First-principles data

When monoclinic gallium(III) oxide is calculated with PBE+D3, the V/N is 10.8 Å³/atom. In experiments on it, the volume is 10.44 Å³/atom (273 K, diffraction).
When Ba2GaSe4 (space group P21/c) is calculated with revTPSS, the V/N is 30.8 Å³/atom.
We ran GGA-PBEsol on chalcopyrite zinc tin phosphide (space group I-42d) and found that its V/N is 22.3 Å³/atom.
When orthorhombic yttrium orthoferrite (space group Pnma) is calculated with vdW-DF2, the V/N is 12.0 Å³/atom. Experiment gives it a volume of 11.19 Å³/atom (diffraction).
We ran BLYP on AsClHg<sub>3</sub>S<sub>4</sub> (space group P6<sub>3</sub>mc) (remark: it relaxed far from the starting structure) and found that its V/N is 52.8 Å³/atom.
When AuI<sub>3</sub>Rb (space group C2/m) is calculated with LAK, the V/N is 44.0 Å³/atom. Experimentally, it has a volume of 40.85 Å³/atom (295 K, diffraction).
We ran LAK on gamma-titanium aluminide (space group P4/mmm) and found that its V/N is 16.5 Å³/atom.
We ran r2SCAN+rVV10 on SrIn2O4 (space group Pnma) and found that its V/N is 13.2 Å³/atom. Measurements on it find a volume of 13.10 Å³/atom (diffraction).
When Cd<sub>4</sub>I<sub>3</sub>P<sub>2</sub> (space group Pbca) is calculated with SCAN, the V/N is 29.1 Å³/atom. In the lab, Cd4I3P2 (Pbca) shows a volume of 28.83 Å³/atom (diffraction).
We ran BLYP on vuorelainenite (MnO<sub>4</sub>V<sub>2</sub>) and found that its V/N is 11.2 Å³/atom. Measurements on it find a volume of 11.04 Å³/atom (diffraction).
We ran HSE on ZrSi2 (space group Cmcm) and found that its V/N is 16.5 Å³/atom. In the lab, it shows a volume of 16.79 Å³/atom (diffraction).
We ran revPBE on Heusler Pd2HfAl (space group Fm-3m) and found that its V/N is 16.9 Å³/atom.
When pyrite-type RuS2 (space group Pa-3) is calculated with OFR2, the V/N is 14.8 Å³/atom. In the lab, RuS2 (Pa-3) shows a volume of 14.72 Å³/atom (diffraction).
When orthorhombic samarium chromite is calculated with GGA-PBE, the V/N is 11.5 Å³/atom. Experiment gives SmCrO3 (Pm-3m) a volume of 11.50 Å³/atom (diffraction).
We ran optB88-vdW on Fe<sub>4</sub>LaSb<sub>12</sub> (space group Im-3) and found that its V/N is 22.9 Å³/atom.
When In<sub>2</sub>Li<sub>2</sub>Se<sub>6</sub>Si (space group Cc) is calculated with AM05, the V/N is 25.7 Å³/atom. Measurements on it find a volume of 25.07 Å³/atom (296 K, diffraction).
When fcc copper is calculated with r²SCAN, the V/N is 11.4 Å³/atom. Experiment gives it a volume of 11.81 Å³/atom (diffraction).
When ScCo2 (space group Fd-3m) is calculated with r2SCAN+rVV10, the V/N is 13.5 Å³/atom. In the lab, it shows a volume of 13.63 Å³/atom (diffraction).
We ran revPBE on In<sub>3</sub>Yb (space group Pm-3m) and found that its V/N is 26.3 Å³/atom. Experiment gives it a volume of 24.51 Å³/atom (diffraction).
We ran GGA-PBE on CsSe<sub>3</sub>YZn (space group Cmcm) and found that its V/N is 31.3 Å³/atom. Experimentally, CsSe3YZn (Cmcm) has a volume of 29.82 Å³/atom (153 K, diffraction).
We ran PBE+D3 on L10 HgPt and found that its V/N is 17.4 Å³/atom. As measured, HgPt (P4/mmm) has a volume of 16.88 Å³/atom (diffraction).
When rubidium hexaiodotellurate (space group Fm-3m) is calculated with HSEsol, the V/N is 42.6 Å³/atom.
When szomolnokite (FeSO<sub>4</sub>·H<sub>2</sub>O) (space group C2/c) is calculated with vdW-DF-cx, the V/N is 10.1 Å³/atom. Measurements on FeSO4·H2O (C2/c) find a volume of 10.12 Å³/atom (diffraction).
When A15 triniobium tin is calculated with PBE+D3, the V/N is 18.1 Å³/atom. Measurements on it find a volume of 18.49 Å³/atom (diffraction).
We ran HSE on Cr<sub>5</sub>Ge<sub>3</sub> (space group I4/mcm) and found that its V/N is 15.8 Å³/atom.
When Na2Be4(B2O5)(BO3)2 (space group P1) is calculated with vdW-DF-cx, the V/N is 9.7 Å³/atom.
When monoclinic thallium gallium diselenide is calculated with r2SCANh, the V/N is 28.6 Å³/atom. As measured, it has a volume of 28.00 Å³/atom (diffraction).
When hauerite (manganese disulfide) is calculated with MACE-MPA-0 (a learned potential that was trained on PBE), at its own relaxed structure and not DFT's, the V/N is 18.2 Å³/atom. In the lab, it shows a volume of 18.76 Å³/atom (diffraction).
When Al<sub>3</sub>CeNi<sub>2</sub> (space group P6/mmm) is calculated with r2SCAN+rVV10, the V/N is 15.9 Å³/atom.
When CdI2-type cobalt bromide is calculated with HSE06+D3 (remark: D3 may have made this false), the V/N is 23.9 Å³/atom.
We ran RPBE on chalcopyrite CuInSe2 (space group I-42d) and found that its V/N is 26.4 Å³/atom. Experimentally, it has a volume of 24.24 Å³/atom (diffraction).
When lithium fluoride (space group Fm-3m) is calculated with GGA-PBEsol, the V/N is 8.1 Å³/atom. Measurements on it find a volume of 8.17 Å³/atom (diffraction).